DFT results

C4 Co1 Sc3 (Immm) by DFT-LDA => volume 11 Å³ per atom [lab value: volume = 11.11 Å³/atom (293 K, diffraction)]
Ir1 Ru1 (P-6m2), -2% biaxial strain in the (0001) plane by rev-vdW-DF2 => volume 14 Å³ per atom
AlNbO4 (P-4m2) by r2SCAN meta-GGA => volume 10 Å³ per atom
ordered Hf0.5Zr0.5Cr2N3 (P3m1) by DFT (PBEsol) => density of states within about 0.4 eV of the Fermi level 0.474 states/eV per atom, spin polarisation near the Fermi level 22.32 %, largest spin moment on one atom 2.110 μB
I2 Se1 Si1 (C2/m) by rSCAN (remark: doubtful: it includes the strain energy of another functional's geometry) => formation energy 0.0 eV per atom
ordered Cd0.8Hg0.2Te (Imm2) by r2SCAN meta-GGA => theoretical smallest direct gap 0.773 eV [lab value: Cd0.8Hg0.2Te (alloy, F-43m): band gap = 1.05 eV (300 K, optical transmission)]
Se1 Te1 Zr1 (P3m1) by DFT-LDA => density of states within about 0.2 eV of the Fermi level 0.273 states/eV per atom, mean Fermi velocity 4.509 10⁵ m/s
ordered Na0.5Li0.5IrO2 (P2/m), +2.4% biaxial strain in the (010) plane by DFT (PBE) (remark: doubtful) => mean electron effective mass 1.04 electron masses
Sn3PbO4, sheet, -1.6% uniaxial strain in its plane, at right angles to a shortest lattice vector by rSCAN (remark: doubtful) => electron affinity 2.8 eV
O6 Ru1 Sr2 Zr1 (I4/m), +2.4% uniaxial strain along [001], other dimensions held by optB88-vdW => density of states within about 0.2 eV of the Fermi level 0.280 states/eV per atom, spin polarisation near the Fermi level -96.02 %, largest spin moment on one atom 1.399 μB
Ag1 Ti2 (I4/mmm), at 3 GPa by EAM (force field) => volume 17 Å³ per atom
YCrO4 (I41/a), -2% biaxial strain in the (001) plane by PW91 => theoretical band gap 0.0 eV